| compound | symmetry | system | theory | result | measured |
|---|---|---|---|---|---|
| La2GeI2 | P3m1 | - | r²SCAN+rVV10 | cell volume per atom 37 Å3/atom | La2GeI2 (P-3m1): volume = 37.29 Å³/atom (diffraction) |
| TlPbOBr | #129 | - | HSE06+D3 | calculated direct band gap 1.26 eV; ρ 8.58 g/cc; energy relative to competing phases 58 meV/atom | - |
| BaPd2 (10-11) surface | #191 | - | PBE | work function 3.5 eV | - |
| NaScO2 | #227 | - | r²SCAN | self-trapping energy of the hole polaron 0.55 eV; single-particle level of the hole polaron measured from the VBM 1.71 eV | - |
| NaYPo2 | #141 | - | r²SCAN+rVV10 | net spin moment 0.0 μB per atom | - |
| MgInAlO4 | #74 | - | r²SCAN+U, scaled to measurement | Mn⁴⁺ ²E emission energy (r2SCAN+U) 1.85 eV | - |
| BP, doped with 10^20.4 cm⁻³ Be, grown at 1000 °C with anion share 0.6 | - | - | VASP (PBEsol with hybrid band edges) | log₁₀(p/cm⁻³) 19.93; acceptor ionization energy 0.0792 eV; log10 of the compensating charge concentration in cm⁻³ 19.74; thermodynamic supersaturation 0.800 eV | - |
| NiHf2S6 | P-3m1 | - | r²SCAN+rVV10 | net spin moment 0.0 μB per atom | - |
| K3GaO3 | #12 | - | r²SCAN | ρ 3.15 g/cc; energy relative to competing phases -34 meV/atom; cohesive energy (E_coh) 3.76 eV atom⁻¹ | - |
| La3ScSb2 | #115 | - | r²SCAN+rVV10 | formation energy from the elements -1.0 eV atom⁻¹ | - |
| Sr2CaNi8Ag | R-3m | - | a learned potential, on a structure that the potential relaxed and DFT didn't | volume after relaxation with a machine-learning interatomic potential instead of DFT 15.96 Å3/atom; MLIP formation energy (MLIP-relaxed structure, no DFT relaxation) -0.029 eV atom⁻¹; MLIP energy above competing phases (MLIP-relaxed structure, no DFT relaxation) 62 meV/atom | - |
| GaSb grown at 600 °C (anion share 0.5) with Be at a doping level of 10^19.62 cm⁻³ | - | - | VASP (PBEsol) | log₁₀(p/cm⁻³) 19.66; log10 of the compensating charge concentration in cm⁻³ 14.32; thermodynamic supersaturation -0.312 eV | - |
| La2AlSi2 | Cmcm | - | r²SCAN | largest local moment 0.20 Bohr magnetons; Js 0.06 T; magnitude of the spin polarization at the Fermi level 10 %; E(lowest non-FM order) − E(FM) 4 meV per magnetic atom | - |
| zb-BN layer (thickness d = 20 µm, doping N = 4 × 10¹⁵ cm⁻³) | - | - | Quantum ESPRESSO (PBE) | breakdown voltage 5670 V; field at which an electron creates 10⁴ electron–hole pairs per centimetre travelled 7.22 MV/cm; hole ionisation threshold energy 6.37 eV | - |
| NaBi3O4Br2 | Amm2 | - | r²SCAN | ρ 7.38 g/cc; energy relative to competing phases -28 meV/atom; cohesive energy (E_coh) 3.62 eV atom⁻¹ | - |
| knock-on displacement of indium in AlAs | - | - | PBEsol Born-Oppenheimer dynamics with relativistic knock-on kinematics | e-beam energy at the onset of atomic displacement 349 keV | - |
| BaNi12Be6 | R-3m | - | r²SCAN | net spin moment 0.0 μB per atom | - |
| BaBe2Ge2 | I4/mmm | (114) surface | PBE | surface energy γ 0.7 J/m^2 | - |
| DyGa3 | Pm-3m | - | r²SCAN | formation energy from the elements -0.6 eV atom⁻¹ | - |
| RaNi12B6 (110) surface | #63 | no spin | r²SCAN | surface energy γ 1.8 J/m^2 | - |
| Th2Ir | #191 | - | r²SCAN+rVV10 | ρ 12.26 g/cc; energy relative to competing phases 261 meV/atom; cohesive energy (E_coh) 7.30 eV atom⁻¹; total density of states (TDOS) at EF 1.20 per eV per atom | - |
| ZrAlSi (112) surface | #141 | - | r²SCAN | surface energy γ 1.5 J/m^2 | - |
| SiO2: α-quartz with 1 O and 1 P added, and 1 Si removed, in charge state +1, structure 46b36d | - | - | Our DFT code (PBEsol) | relative energy (starting structure = 0) -2.32 eV | - |
| LiZn2InO4 | #82 | - | r²SCAN+rVV10 | formation energy from the elements -1.8 eV atom⁻¹ | - |